Computed values

C52H46O4 in P-1 (at 3 GPa) was studied in r²SCAN+D3(BJ) (remark: without LO-TO splitting), where its highest phonon wavenumber at q = 0 (without LO–TO splitting) equals 3279 cm⁻¹. RhCo5Mo2 in Amm2 was studied in optB86b-vdW, where its DOS within ~0.2 eV of EF equals 0.796 states/eV per atom, its degree of spin polarisation around EF equals -2.40 % and its maximum spin magnetic moment on a single atom equals 0.475 Bohr magnetons. PtFe3 in Pm-3n (spins parallel) was studied in r2SCAN, where its total magnetic moment per atom equals 2.3 Bohr magnetons per atom. In the lab, Fe0.75Pt0.25 (Pm-3m) shows a saturation moment per atom of 2.15 μB. Within LDA, Co6FeGe in P-6m2 is found to have a DOS within ~0.2 eV of EF of 1.391 states/eV per atom, a degree of spin polarisation around EF of -24.96 %, an arithmetic mean of the Voigt and Reuss shear moduli of 94.64 GPa, an isotropic Young's modulus in the Voigt–Reuss–Hill (VRH) scheme of 250.2 GPa, a single-crystal elastic constant C11 of 369.0 GPa and a single-crystal elastic constant C12 of 190.0 GPa. WGe2 in I4/mmm was studied in optB88-vdW, where its DOS within ~0.2 eV of EF equals 0.327 states/eV per atom and its Fermi velocity averaged over the Fermi surface equals 4.503 10⁵ m/s. BiCa4Te2Br in Cccm was studied in r2SCAN, where its E_form equals -1.7 eV/atom. Within PET-OMat-S (machine-learned potential), NiRuFe8 in P3m1 is found to have an average volume per atom of 11 Å^3/atom. Sn4Ni6Pd in P3m1 was studied in MACE-MPA-0 (machine-learned potential), where its average volume per atom equals 15 Å^3/atom. InNi2CoSb in P-6m2 (+0.75% uniaxial strain along [1-100]) was studied in r2SCAN, where its average volume per atom equals 15 Å^3/atom. Xe in P6_3/mmc was studied in PET-OMat-S+D3(BJ) (machine-learned potential), where its average volume per atom equals 63 Å^3/atom. Within HSE06+D3, C6H11NSe5 in P1 (at 6 GPa) is found to have an a-axis lattice constant of 5.951 angstrom, a unit-cell edge length b of 6.479 angstrom, a lattice parameter c of 6.769 angstrom, a mass density of 3.458 g/cm3, a mean distance to the closest neighbouring atom of 1.265 angstrom and a shortest H–X distance (X in the first shell) of 1.039 angstrom. Pt5ScSb in P4/mmm was studied in r2SCAN, where its DOS within ~0.2 eV of EF equals 0.152 states/eV per atom.